DFT (r2SCAN) gives tetragonal NiPd₂Fe (P4/mmm, #123) ((001)-plane biaxial strain: +2%, cell clamped out of plane) a half-trace of the in-plane stress tensor (compression negative) of 7.184 GPa.
PET-OMat-S+D3(BJ) (machine-learned potential) gives trigonal Cd₂Al₂Te₄Se (P3̄m1, #164) (remark: without LO-TO splitting) a highest-frequency Γ mode without LO–TO splitting of 393 1/cm.
PET-MAD-S 1.6 (machine-learned potential) gives AgNaZnSiTe4 (I-4) a C44 of 10.23 GPa, a Hill-averaged Poisson ratio of 0.356, a longitudinal sound velocity vl (polycrystalline) of 3.276 km/s, a polycrystalline shear wave velocity of 1.547 km/s and a θD from elastic constants of 164.4 K.
MS-PBEl gives tetragonal Cr₂B (I4/mcm, #140) (biaxial ε∥ = -1%, (001) plane) an average volume per atom of 9 A^3/atom. In experiments on unstrained Cr2B (I4/mcm), the volume is 9.67 Å³/atom (diffraction).
MACE-MPA-0 (machine-learned potential) gives tetragonal MnCo₂Pt₉ (P4/mmm, #123) an incompressibility of 242 GPa.
hybrid DFT (HSE06) gives tetragonal Rb₂TlCl₅ (I4mm, #107) an enthalpy of formation of -1.4 eV atom⁻¹.
DFT (PBEsol) predicts that orthorhombic Rb₄LiI₅ (Immm, #71) has an average volume per atom of 44 A^3/atom.
DFT (PBEsol) predicts that TiFe4In (F-43m) (remark: doubtful) has an incompressibility of 178 GPa.
DFT (PBEsol) gives Ti3Ru2Cu (P4/mmm) (+0.8% uniaxial strain along [001]) a DOS within ~0.2 eV of EF of 0.704 states/eV per atom, a strain energy per atom of 0.324 meV per atom and a uniaxial normal stress (compression negative) of 1.277 GPa.
SevenNet-l3i5 (machine-learned potential) gives tetragonal Mn₄N₃ (I4/mmm, #139) a G_Hill of 53.20 GPa, a polycrystalline Young's modulus (Hill) of 142.2 GPa, a C11 of 273.6 GPa, a C12 of 91.57 GPa, a C13 of 100.7 GPa and a C33 of 187.6 GPa.
DFT (r2SCAN) predicts that PdGe2 (Cmce) has an a-axis lattice constant of 11.62 Å, a unit cell dimension b of 6.004 Å, a cell parameter along the c axis of 5.981 Å, a ρ of 8.015 g/cm^3, an average nearest-neighbor distance ⟨dNN⟩ of 2.580 Å and a shortest Ge–X distance (X in the first shell) of 2.541 Å.
DFT (r2SCAN) predicts that purple plague (AuAl₂) (+2% strain along the [110] axis, no transverse cell relaxation) has a DOS within ~0.2 eV of EF of 0.296 states/eV per atom, a Fermi-surface average of vF of 11.11 10⁵ m/s, a strain energy per atom of 3.747 meV per atom and a uniaxial normal stress (compression negative) of 3.374 GPa.
DFT (r2SCAN) predicts that rock salt GaAs has a ρ of 6.344 g/cm^3, an average nearest-neighbor distance ⟨dNN⟩ of 2.665 Å, an a-axis lattice constant of 5.330 Å and an average As-site bond length (6 nearest neighbors) of 2.665 Å. When GaAs (zincblende, F-43m) is measured, the density is 5.36 g/cm³.
rev-vdW-DF2 predicts that trigonal Al₂Bi₂Se₅ (P3̄m1, #164) has an enthalpy of formation of -0.5 eV atom⁻¹.
WC predicts that B19 MoPt (uniaxial strain ε = -1% along [100]) has a DOS within ~0.2 eV of EF of 0.742 states/eV per atom and a Fermi-surface average of vF of 3.646 10⁵ m/s.
PBE0 predicts that rhombohedral RbK₂Cu₃P₂ (R3̄m, #166) has a computed band-gap energy of 2.8 eV.